First-principles data

When TiSiC2 (P3m1, #156) is calculated with PET-OMat-S (machine-learned potential), the Hill-averaged shear modulus GH is 80.84 GPa, the E_VRH is 210.7 GPa, the elastic stiffness constant C11 is 326.9 GPa, the elastic stiffness constant C12 is 108.7 GPa, the elastic stiffness constant C13 is 126.6 GPa and the elastic stiffness constant C33 is 238.4 GPa.
We ran MACE-MPA-0 (machine-learned potential) on VCu3 (I4/mmm, #139) (in the VNi3 lattice) and found that its lowest ω_opt(Γ) (< 0 if imaginary) is 181.8 1/cm.
When Ca4PAsBr2 (P2/m, #10) is calculated with PET-OMAD-S (machine-learned potential), the formation energy from the elements is -1.63 eV atom⁻¹.
Measurements on CdS (F-43m) find a volume of 24.81 Å³/atom (diffraction). When rock-salt CdS (Fm-3m) is calculated with r2SCAN, the V/N is 20.3 Å^3/atom.
We ran PBEsol on chalcopyrite NaPN2 (I-42d, #122) and found that its computed energy band gap is 4.61 eV.
When RbLiO6 (C2/m, #12) is calculated with MACE-MPA-0 (machine-learned potential) (remark: doubtful: it relaxed to a cell whose proportions differ from the given one's by over 8%; without LO-TO splitting), the highest phonon wavenumber at q = 0 (without LO–TO splitting) is 1277 1/cm.
When Ag2NaAsSe4 (I-4, #82) is calculated with r2SCAN (remark: doubtful), the directional harmonic mean hole mass ⟨1/mh*⟩⁻¹ is 1.217 m_0.
When SnSi4C5 (P3m1, #156) is calculated with r2SCAN, the computed minimum vertical band gap is 2.596 eV.
We ran r2SCAN on Ag3Tl2BiO6 (C2/m) (remark: doubtful: the cell and its end members may not have kept one structure) and found that its excess enthalpy over a mechanical mixture of R-3m AgTlO2 and R-3m AgBiO2 is -25.40 meV atom⁻¹.
Experiment gives VN (Fm-3m) a volume of 8.77 Å³/atom (diffraction). When VN (P-62m, #189) is calculated with GFN1-xTB (tight binding), the V/N is 8.4 Å^3/atom.
When unstrained As2Te3 (C2/m) is measured, the volume is 28.45 Å³/atom (diffraction). When monoclinic As2Te3 (-1.5% [001] uniaxial strain) is calculated with SCAN+rVV10, the V/N is 28.4 Å^3/atom.
When TiAgCu4 (F-43m, #216) is calculated with r2SCAN+rVV10, the average DOS within approximately ±0.2 eV of the Fermi level is 0.646 states/eV per atom.